CaPdAl$_{6}$ (space group P4/mmm) / DFT-r2SCAN / lattice parameter a 4.246 Å / unit-cell parameter c 8.556 Å / crystal density 3.319 g/cm^3 / ⟨d$_{NN}$⟩ 2.639 Å
CuAl$_{6}$ (space group C2/m), at 5 GPa / DFT-r2SCAN / lattice parameter a 4.767 Å / unit-cell parameter b 2.757 Å / unit-cell parameter c 15.52 Å / crystal density 3.693 g/cm^3 / ⟨d$_{NN}$⟩ 2.669 Å / shortest Al nearest-neighbour distance 2.556 Å
calcium scandate (space group Pnma), at 10 GPa / DFT-r2SCAN / lattice parameter a 9.215 Å / unit-cell parameter b 3.103 Å / unit-cell parameter c 10.94 Å / crystal density 4.119 g/cm^3 / ⟨d$_{NN}$⟩ 2.111 Å / shortest O nearest-neighbour distance 2.033 Å [measured: CaSc2O4 (Pnma): a = 9.65, b = 3.16, c = 11.2 Å (diffraction, on the paper's own axes); CaSc2O4 (Pnma) at ambient pressure: density 3.89 g/cm³]
Na$_{2}$TaBiSe$_{6}$ (space group R$\bar{3}$) / DFT-PBEsol / lattice parameter a 7.523 Å / unit-cell parameter c 15.78 Å / crystal density 5.860 g/cm^3 / ⟨d$_{NN}$⟩ 2.636 Å
Pb$_{3}$ZrTi$_{2}$O$_{9}$ (space group Cm) / DFT-r2SCAN / lattice parameter a 10.16 Å / unit-cell parameter b 5.635 Å / unit-cell parameter c 7.013 Å / crystal density 7.882 g/cm^3 / ⟨d$_{NN}$⟩ 2.017 Å / lattice angle β of the conventional cell 92.49 deg
C$_{4}$H$_{16}$Cl$_{6}$N$_{2}$Pt (space group Immm), -2.4% uniaxial strain parallel to [100] / r²SCAN+D3(BJ) / lattice parameter a 6.786 Å / unit-cell parameter b 9.954 Å / unit-cell parameter c 11.26 Å / crystal density 2.183 g/cm^3 / ⟨d$_{NN}$⟩ 1.374 Å / shortest Pt nearest-neighbour distance 2.331 Å
Mo$_{3}$Pt$_{2}$ (space group P6$_{3}$/mmc) / DFT-PBEsol / lattice parameter a 3.863 Å / unit-cell parameter c 13.71 Å / crystal density 12.71 g/cm^3 / ⟨d$_{NN}$⟩ 2.593 Å
CsLiTeBr$_{4}$Cl$_{2}$ (space group C2) / DFT-HSE06 / lattice parameter a 6.892 Å / unit-cell parameter b 12.17 Å / unit-cell parameter c 8.072 Å / crystal density 3.229 g/cm^3 / ⟨d$_{NN}$⟩ 2.719 Å / lattice angle β of the conventional cell 92.32 deg
Fe$_{2}$Pd$_{2}$Ni$_{3}$ (space group C2/m), (001) plane strained biaxially by -0.8% / DFT-PBEsol / lattice parameter a 8.127 Å / unit-cell parameter b 3.568 Å / unit-cell parameter c 5.805 Å / crystal density 9.981 g/cm^3 / ⟨d$_{NN}$⟩ 2.513 Å / shortest Fe nearest-neighbour distance 2.499 Å
Ni$_{5}$Si (space group P$\bar{6}$2m), +1.5% uniaxial strain parallel to [11$\bar{2}$0] / DFT-r2SCAN / lattice parameter a 4.239 Å / unit-cell parameter c 3.987 Å / crystal density 8.517 g/cm^3 / ⟨d$_{NN}$⟩ 2.428 Å / shortest Si nearest-neighbour distance 2.427 Å / longest Si bond length in the first coordination shell 2.478 Å
gamma-tellurium dioxide, +1% uniaxial strain parallel to [001] / DFT-HSE06 / lattice parameter a 4.476 Å / unit-cell parameter b 4.915 Å / unit-cell parameter c 8.958 Å / crystal density 5.378 g/cm^3 / ⟨d$_{NN}$⟩ 1.862 Å / shortest O nearest-neighbour distance 1.849 Å [measured: TeO2 (P212121): a = 4.351, b = 4.898, c = 8.576 Å (diffraction, on the paper's own axes); unstrained TeO2 (P41212): density 5.9 g/cm³]
BClBrI (space group P2$_{1}$/m), (010) plane strained biaxially by +1% / HSE06+D3 / lattice parameter a 6.782 Å / unit-cell parameter b 7.309 Å / unit-cell parameter c 6.819 Å / crystal density 2.827 g/cm^3 / ⟨d$_{NN}$⟩ 1.867 Å / shortest Cl nearest-neighbour distance 1.728 Å